When MgCo6Sn6 [P6/mmm] is calculated with PBEsol, the DOS near E<sub>F</sub> (about ±0.4 eV) is 0.944 states/eV per atom. Measurements on GdTaO4 (P2/c) find a = 5.17 Å (on the paper's own axes). When GdTaO4 [P2/c] is calculated with PBE+U, the length of lattice vector a is 5.208 Å, the unit-cell edge length b is 5.588 Å, the c-axis length is 5.398 Å and the lattice angle β of the conventional cell is 96.70 °. We ran PET-OMat-S (machine-learned potential) on V<sub>6</sub>PtSi [Pm-3] ((001) in-plane biaxial strain of -0.75%) and found that its lowest ω<sub>opt</sub>(Γ) (< 0 if imaginary) is 132.3 cm⁻¹. We ran revPBE on AgYSi<sub>2</sub>O<sub>6</sub> [P4/mmm] (at a pressure of 4 GPa) and found that its computed band gap is 2.90 eV.